Simulation summary

1. Na2Hf3Cl8 (R-3m): SevenNet-0 (machine-learned potential) arithmetic mean of the Voigt and Reuss shear moduli 16.36 GPa, modulus of elasticity (Hill average) 43.13 GPa, C11 80.23 GPa, C12 40.05 GPa, C13 20.78 GPa, C33 50.29 GPa
2. Pb3HfTi2O9 (P4mm): SevenNet-l3i5 (machine-learned potential) arithmetic mean of the Voigt and Reuss shear moduli 25.58 GPa, modulus of elasticity (Hill average) 66.71 GPa, C11 194.0 GPa, C12 85.79 GPa, C13 60.59 GPa, C33 33.98 GPa
3. Sn2CGe (R3m, #160): PET-MAD-S 1.6 (machine-learned potential) arithmetic mean of the Voigt and Reuss shear moduli 36.03 GPa, modulus of elasticity (Hill average) 92.41 GPa, C11 115.2 GPa, C12 40.51 GPa, C13 42.97 GPa, C33 161.7 GPa
4. thallium indium selenide TlInSe2 (I4/mcm, #140): PBE arithmetic mean of the Voigt and Reuss shear moduli 10.74 GPa, modulus of elasticity (Hill average) 27.85 GPa, C11 33.82 GPa, C12 15.03 GPa, C13 11.40 GPa; vs experimental value: C11 = 42.11 GPa (single crystal, ultrasonic pulse-echo overlap), C12 = 12.59 GPa (single crystal, ultrasonic pulse-echo overlap), C13 = 8.93 GPa (single crystal, ultrasonic pulse-echo overlap)
5. Ga2AlP2N (P3m1, #156): MACE-MPA-0 (machine-learned potential) arithmetic mean of the Voigt and Reuss shear moduli 48.17 GPa, modulus of elasticity (Hill average) 124.3 GPa, C11 158.8 GPa, C12 58.87 GPa, C13 63.17 GPa, C33 210.7 GPa
6. CuIn4 (C2/m): PET-MAD-S 1.6 (machine-learned potential) (remark: doubtful: it relaxed to a cell whose proportions differ from the given one's by over 8%) arithmetic mean of the Voigt and Reuss shear moduli 4.43 GPa, modulus of elasticity (Hill average) 12.89 GPa, polycrystalline Poisson's ratio ν (Hill average) 0.454, longitudinal sound velocity v_l (polycrystalline) 2.631 km/s, speed of sound (shear waves, polycrystal) 0.761 km/s, Debye temperature derived from elastic moduli 91.24 K
7. TaNbP2 (R-3m): PET-OMAD-S (machine-learned potential) arithmetic mean of the Voigt and Reuss shear moduli 55.16 GPa, modulus of elasticity (Hill average) 150.6 GPa, C11 259.8 GPa, C12 131.2 GPa, C13 168.8 GPa, C33 221.7 GPa
8. wurtzite InP (P63mc): GFN1-xTB (tight binding) arithmetic mean of the Voigt and Reuss shear moduli 25.55 GPa, modulus of elasticity (Hill average) 68.10 GPa, C11 103.5 GPa, C12 51.95 GPa, C13 43.35 GPa, C33 126.9 GPa; vs experimental value: InP (F-43m): shear modulus = 34.3 GPa (isotropic average of measured elastic constants), Young's modulus = 89 GPa
9. ordered GeS1.75Se0.25 (R3m, #160): PBE arithmetic mean of the Voigt and Reuss shear moduli 30.43 GPa, modulus of elasticity (Hill average) 75.66 GPa, C11 94.49 GPa, C12 27.93 GPa, C13 22.79 GPa, C33 106.1 GPa
10. HfC (P63/mmc), started as NiAs type: PET-MAD-S 1.6 (machine-learned potential) arithmetic mean of the Voigt and Reuss shear moduli 115.4 GPa, modulus of elasticity (Hill average) 289.6 GPa, relative energy (rocksalt phase = 0) 552.5 meV/atom, polycrystalline Poisson's ratio ν (Hill average) 0.255, longitudinal sound velocity v_l (polycrystalline) 5.417 km/s, speed of sound (shear waves, polycrystal) 3.107 km/s; vs experimental value: HfC (B1 NaCl, Fm-3m): Young's modulus = 461 GPa (298 K); HfC (Fm-3m): shear modulus = 193 GPa (300 K); HfC (cubic, Fm-3m): Poisson's ratio = 0.18
11. GeSSe (P3m1): optB88-vdW arithmetic mean of the Voigt and Reuss shear moduli 19.63 GPa, modulus of elasticity (Hill average) 50.19 GPa, C11 116.6 GPa, C12 38.22 GPa, C13 17.28 GPa, C33 32.90 GPa
12. zinc-blende CdSe (F-43m): revPBE+D3(BJ) arithmetic mean of the Voigt and Reuss shear moduli 12.42 GPa, modulus of elasticity (Hill average) 34.51 GPa, C11 61.04 GPa, C12 47.77 GPa, C44 18.86 GPa; vs experimental value: CdSe (F-43m): Young's modulus = 53 GPa (film, on GaSb (211)B substrate, nanoindentation); CdSe (P63mc): shear modulus = 15.3 GPa